Calculated properties

crystal & space group & case & measured & method & remark & average volume per atom [Å^3/atom] \\
\hline
D022 TiAl3 & I4/mmm & +0.8% uniaxial strain along [001] & - & EAM (force field) & doubtful: it relaxed to a cell whose proportions differ from the given one's by over 8% & 17 \\
CuAu-ordered GaAlN2 & P-4m2 & +2.4% biaxial strain in the (001) plane & - & DFT-LDA & - & 11 \\
CsCl-type RuSi & Pm-3m & - & - & vdW-DF-cx & - & 12 \\
bcc molybdenum & - & pressurized to 10 GPa & Mo (Im-3m) at ambient pressure: volume = 15.58 Å³/atom (diffraction) & spline MEAM (force field) & - & 15 \\
γ-TiCu & P4/nmm & -2.4% biaxial strain in the (110) plane & unstrained TiCu (P4/nmm): volume = 14.22 Å³/atom (diffraction) & GGA-PBEsol & - & 13 \\
zinc blende ZnO & - & - & ZnO (P63mc): volume = 11.90 Å³/atom (298 K, diffraction) & GGA-PBEsol & - & 12 \\
Ta3Ni & Pm-3m & - & - & GGA-PBEsol & - & 16 \\
alpha-quartz silicon dioxide & P3121, trigonal & +1.2% biaxial strain parallel to (0001) & unstrained SiO2 (P3221): volume = 12.58 Å³/atom (298 K, diffraction) & non-SCC DFTB (tight binding) & - & 13 \\
TaSiC2 & R3m, rhombohedral & - & - & r2SCAN meta-GGA & - & 12 \\
hcp yttrium & P63/mmc, hexagonal & pressurized to 3 GPa & Y (P63/mmc) at ambient pressure: volume = 33.79 Å³/atom (diffraction) & r2SCAN meta-GGA & - & 31 \\
rock salt scandium mononitride & - & - & volume = 11.46 Å³/atom (diffraction) & r2SCAN meta-GGA & - & 11 \\
zinc-blende InP & F-43m & -2.4% uniaxial strain along [111] & unstrained InP (F-43m): volume = 25.27 Å³/atom (diffraction) & GGA-PBEsol & - & 25 \\